Calculations on ZrNBr (space group R-3m) with CHGNet 0.3.0+D3(BJ) (machine-learned potential) yield a volume of 18.8 Å³ per atom. In experiments on ZrNBr (Pmmn), the volume is 21.37 Å³/atom (diffraction).

Calculations on tetragonal In$_4$P$_3$Sb (space group I-42m) with TASK yield a hole mass (harmonic mean over directions) of 0.166 m_e.